formula; symmetry; case; measured; theory; remark; result
chalcopyrite CaGeN₂; -; -; -; PBEsol; -; lowest optical phonon at the zone centre (negative if imaginary) 146.4 cm⁻¹
monoclinic Hf₂VS₂Se₃Te; No. 8; -; -; LDA; -; "density of states within about 0.4 eV of the Fermi level 0.495 states/eV per atom; spin polarisation near the Fermi level 26.81 %; largest spin moment on one atom 1.136 μB"
Cu3Au-type Ni₃In; -; uniaxially strained by -1.2% along [001]; unstrained Ni3In (P63/mmc): band gap = 0 eV (a metal, no gap); r2SCAN; -; calculated band gap 0.00 eV
MgZn3Zr4Rh4; I4mm; -; -; PBEsol; -; volume 16.3 Å³/atom
Ir2PdGa3; P4/mmm; -; -; HSE06; without LO-TO splitting; highest zone-center phonon 253 cm-1
RbLiGa2S4; I-4; +2% biaxial strain in the (100) plane; -; PET-OMAD-S (machine-learned potential); -; volume 23.9 Å³/atom
Nb4InC2O; P-6m2; -; -; HSE06; doubtful: it includes the strain energy of another functional's geometry; formation energy -0.90 eV/atom
rhombohedral LuScN₂; No. 160; -; -; PET-MAD-S 1.6 (machine-learned potential); -; "elastic constant C44 159.9 GPa; Poisson's ratio (Hill average) 0.161; longitudinal speed of sound in a polycrystal 6.795 km/s; transverse speed of sound in a polycrystal 4.321 km/s; elastic Debye temperature 615.1 K"
trigonal InAlBSb₃; No. 156; -; -; MACE-MPA-0 (machine-learned potential); -; volume 27.9 Å³/atom
cubic Ti₆PdPt; No. 200; under biaxial strain of +1.5% in the (110) plane; -; PBEsol; -; lowest optical phonon at the zone centre (negative if imaginary) 121.3 cm⁻¹
monoclinic MgBe₃O₄; No. 8; -; -; LDA; -; volume 7.9 Å³/atom
ZnLa2; Cmcm; on the lattice of MgLa2; -; HSEsol; -; density of states within about 0.2 eV of the Fermi level 0.970 states/eV per atom